According to r2SCAN+D3(BJ), Ga replacing Ge (GaGe) in Ti2SiGe (Pmmm, no. 47) (biaxially strained by -1.2% in the ordered crystal's own (100) plane, 1 out of 8) has an electronic density of states near the Fermi level (within about 0.4 eV) of 0.564 states/eV per atom.
In the lab, AlBO3 (R-3c) shows a = 4.464, c = 13.745 Å (diffraction). According to DFT-r2SCAN, calcite-type AlBO3 (R-3c, no. 167) has an a of 4.465 Å and a lattice parameter c of 13.75 Å.
According to PET-OMat-S (machine-learned potential), zinc-blende GaSb (F-43m, no. 216) has a volume per atom of 30.0 Å³/atom.
According to DFT-PBEsol, LiBeIrCu (F-43m, no. 216) has a volume per atom of 10.7 Å³/atom.
When Fe (Im-3m) is measured, the saturation moment per atom is 2.22 μB (magnetization). At the WC level, bcc Fe (Im-3m) shows a net magnetization of 2.14 μB/atom.
At the GLLB-SC level, a sheet of Mo2TeSSe2 shows an electron band mass of 0.47 m_e.
At the PBE+D3(BJ) level, a 2D slab of Bi2Te2S (R-3m, no. 166) (2-layer) shows an ionization potential of 5.08 eV.
According to DFT-PBEsol, BiTiO3 (R-3c, no. 167) has an electronic density of states near the Fermi level (within about 0.4 eV) of 0.394 states/eV per atom.
At the SevenNet-l3i5 (machine-learned potential) level, a neutral Si vacancy (VSi) in hexagonal Ti5Si3 (32-atom simulation cell, Si-rich chemical potentials) shows a formation enthalpy of 3.64 eV.
According to DFT-r2SCAN, Ag substituting for Zn (3-fold site) in Zn2SnSiO6 (R3) (1 in 8) has a net spin magnetisation per cell of 1 μB and a maximum spin magnetic moment on a single atom of 0.410 μB.
According to DFT (LDA), In2GaAl3As6 (C2/m, no. 12) has a volume per atom of 19.4 Å³/atom.
At the rev-vdW-DF2 level, Mg replacing Sb (MgSb) (next to 3 S and 3 Te) in GeSb2S2Te2 (R3m, no. 160) (sublattice concentration 1/8) shows an a of 4.046 Å, a lattice parameter c of 38.57 Å, a mean dopant-site bond length (CN = 6) of 2.819 Å and a change in cell volume per atom of -2.006 %.
According to rev-vdW-DF2, a 2D slab of PtS2 (P-3m1, no. 164) (5-layer) has an ionization potential of 5.32 eV.
According to DFT-r2SCAN, WS2O (P4/mmm, no. 123) has a volume per atom of 20.8 Å³/atom.
At the PBE+D3(BJ) level, BiAsF10 (P4/m, no. 83) (remark: doubtful) shows an a of 6.699 Å.
At the DFT-r2SCAN level, a neutral Bi vacancy (3-fold site) in LaBi2FeO6 (R3) (30-atom cell, from the pure elements) (remark: doubtful: it includes the strain energy of another functional's geometry) shows a formation enthalpy of 4.45 eV.
According to DFT (LDA), a neutral In vacancy (VIn) (site 2 of 2) in In2Al3As5 (Cm, no. 8) (relative to the pure elements, supercell of 30 atoms) (remark: doubtful: it includes the strain energy of another functional's geometry) has a formation enthalpy of 3.36 eV.
According to DFT-PBEsol, the (110) surface of L10 CoPt (P4/mmm) (11.3 Å film) has a surface formation energy of 2.55 J/m^2.
According to r2SCAN+D3(BJ)-ATM, In2GaAl3N6 (P3m1, no. 156) has a computed largest eigenvalue gap in the neighborhood of the Fermi level of 1.511 eV and a computed E_LUMO − E_HOMO of 1.511 eV.
When undoped GaF3 (R-3c) is measured, the band gap is 9.8 eV. According to HSE06@PBE, a neutral Ga vacancy (VGa) in α-GaF3 (32-atom simulation cell) has a computed largest eigenvalue gap in the neighborhood of the Fermi level of 3.521 eV, a computed E_LUMO − E_HOMO of 2.433 eV, a net spin magnetisation per cell of 3 μB and a maximum spin magnetic moment on a single atom of 0.369 μB.
According to DFT (LDA), MnTe (P63/mmc) (remark: not the ground state) has a net magnetization of 1.67 μB/atom.
According to PBEsol+D3, a sheet of In2TeSe (R3m) (1 layer) (remark: doubtful: it includes the strain energy of another functional's geometry) has a formation enthalpy of -0.29 eV per atom.
At the MACE-MPA-0 (machine-learned potential) level, the (010) surface of TaVH (Cm) (6.4 Å film) shows a surface formation energy of 2.47 J/m^2.
According to DFT-PBEsol, the (110) surface plane of ScInN2 (P4/mmm, no. 123) (9.1 Å slab) has a surface formation energy of 1.04 J/m^2.